Simulation summary

[vdW-DF2] rutile SnO2 in P4_2/mnm: mean atomic volume = 13.2 A^3/atom [experiment: volume = 11.92 Å³/atom (diffraction)]
[LAK] LaCoGe3 in I4mm: mean atomic volume = 19.3 A^3/atom [experiment: volume = 18.67 Å³/atom (diffraction)]